Computed values

CuBC4N4 (space group P-43m) was studied in DD-r2SCANH, where its calculated direct gap Eg,dir equals 6.502 eV.
Within PBEsol, CGaNb2 MAX phase (space group No. 194) is found to have a resistivity ρ at 300 K of 20.8 μΩ-cm.
Within LDA, tetragonal ordered Mg0.2Zn0.8Se (space group No. 82) is found to have a mean atomic volume of 22.4 Å^3/atom.
Within GFN1-xTB (tight binding), Pd (+0.8% equibiaxial strain in (110)) is found to have a total energy per atom referenced to zero strain of 0.418 meV atom⁻¹ and a mean in-plane stress (negative in compression) of 0.684 GPa.
Within r2SCAN, tetragonal Ag2BGaO4 (space group No. 82) is found to have a mean atomic volume of 11.2 Å^3/atom.
Within mBJ, Mg3N2 (space group R-3c) is found to have a calculated direct gap Eg,dir of 2.513 eV. In the lab, Mg3N2 (anti-bixbyite, Ia-3) shows a band gap of 2.8 eV.
trigonal AsGa3P2 (space group No. 156) was studied in HSE06, where its calculated direct gap Eg,dir equals 2.184 eV.
Within HSE06, monoclinic GeMgO3 (space group No. 12) (fixed MgSiO3 cell) is found to have a calculated band-gap energy of 5.22 eV. As measured, unstrained GeMgO3 (Pbca) has an optical gap of 5.68 eV (polycrystal, 295 K, diffuse reflectance).